Calculated properties

Task: estimate the SevenNet-0 (machine-learned potential) result for trigonal Zn2Ni2Ge in P-3m1, no. 164.
Answer: bulk modulus B_0 127 GPa

Q: What does BEEF-vdW give for orthorhombic PbSi7C2Ge6 in Imm2, no. 44 (+1.6% uniaxial strain along [001])?
A: The DOS within ~0.4 eV of E_F is 0.214 states/eV per atom.

Task: estimate the PBEsol result for cubic Zn3CuTe4 in P-43m, no. 215.
Answer: bulk modulus B_0 53 GPa

Task: estimate the HSE12s result for hexagonal NiTiAs in P63/mmc, no. 194.
Answer: DOS within ~0.2 eV of E_F 0.298 states/eV per atom

Task: estimate the LDA result for trigonal NbHf2Se2Te4 in P3m1, no. 156 (+1% uniaxial strain along [11-20]).
Answer: mean atomic volume 25.5 Å3/atom

Task: estimate the MACE-MPA-0 (machine-learned potential) result for HfTiOS in P63mc (remark: doubtful: it relaxed to a cell whose proportions differ from the given one's by over 8%).
Answer: G_VRH 59.33 GPa, Hill Young's modulus E_H 156.7 GPa, c11 202.7 GPa, c12 92.26 GPa, c13 120.7 GPa and c33 259.3 GPa

Task: estimate the SG4 result for LiAgGa2Te4 in I-4.
Answer: CBM effective mass 0.12 mₑ

Q: What does HSE06 give for HgZn2SSe2 in P3m1?
A: The mean atomic volume is 24.0 Å3/atom.

Q: What does r2SCAN+SOC give for monoclinic AlGa2N2Sb in Cm, no. 8?
A: The DOS within ~0.4 eV of E_F is 0.172 states/eV per atom.

Q: What does PBEsol give for fluorite-type NiSi2 (+4.5% shear strain between [110] and [001]) (remark: without LO-TO splitting)?
A: The ω_max(Γ) is 346 1/cm.

Q: What does PBEsol give for trigonal TiSi2C3 in P3m1, no. 156 (remark: doubtful)?
A: The static dielectric constant ε_0 is 16.9.

Task: estimate the r²SCAN result for tetragonal BeSiBi2 in I-42d, no. 122.
Answer: formation energy from the elements 0.29 eV per atom

Task: estimate the AM05 result for tetragonal Al4FeCr3 in P4/mmm, no. 123 (remark: not the ground state).
Answer: total magnetic moment per atom 1.07 Bohr magnetons per atom

Q: What does PBEsol give for α-Ti in P63/mmc (+1.2% biaxial strain in the (10-10) plane)?
A: The calculated bandgap is 0.00 eV.
Measurements on unstrained Ti (P63/mmc) find a band gap of 0 eV (a metal, no gap).

Task: estimate the r²SCAN result for V6Mo3ZnSn2 in Immm (on the lattice of V6Mo3Al2Zn) (remark: without LO-TO splitting).
Answer: ω_max(Γ) 304 1/cm

Task: estimate the PBEsol result for orthorhombic WTa2Ge6 in C222, no. 21.
Answer: calculated bandgap 0.00 eV